Calculated properties

| compound | symmetry | functional | mean atomic volume [Å3/atom] | observed |
|---|---|---|---|---|
| Si3C2Ge | Pmn21 | PBEsol | 12.8 | - |
| Mo-Zn compound MoZn3 | Pm-3m | r2SCAN | 14.0 | - |
| ScPt2Si | Cmcm | SevenNet-0 (machine-learned potential) | 16.2 | - |
| HfTa3 | P4/mmm | r2SCAN | 18.9 | - |
| rubidium lithium chromium iodide (Rb2LiCrI6) | P-3m1 | HSE06 | 40.3 | - |
| Al4 As1 Ga1 In3 Sb7 | Pm | HSE06 | 30.5 | - |
| Au-Cu compound Au3Cu2 | P-3m1 | r2SCAN | 16.7 | - |
| lithium copper chloride (Li3CuCl4) | R3m | r2SCAN | 20.0 | - |
| vanadium gallium nitride (V3GaN) | Cmcm | SevenNet-l3i5 (machine-learned potential) | 12.1 | - |
| Pd-Al-Cd compound Pd6AlCd | P4/mmm | PET-OMat-S (machine-learned potential) | 15.6 | - |
| Ga1 H1 Si1 Sr1 | P3m1 | PET-MAD-S 1.6 (machine-learned potential) | 18.7 | volume = 19.00 Å³/atom (diffraction) |
| Nb-Sn compound Nb2Sn3 | Cmce | PET-OMat-S (machine-learned potential) | 21.8 | - |
| InSiS3 | P-31m | HSE06+D3 | 22.3 | - |
| Cu-Sn compound Cu3Sn | P6_3/mmc | PET-OMat-S (machine-learned potential) | 14.5 | Cu3Sn (Cmcm): volume = 14.28 Å³/atom (293 K, diffraction) |
| Sr-Pd-In-Ga compound Sr4Pd8InGa3 | Fmm2 | PBEsol | 21.8 | - |
| Cd4 Hg6 S5 Se4 Te1 | Pm | r2SCAN | 28.2 | - |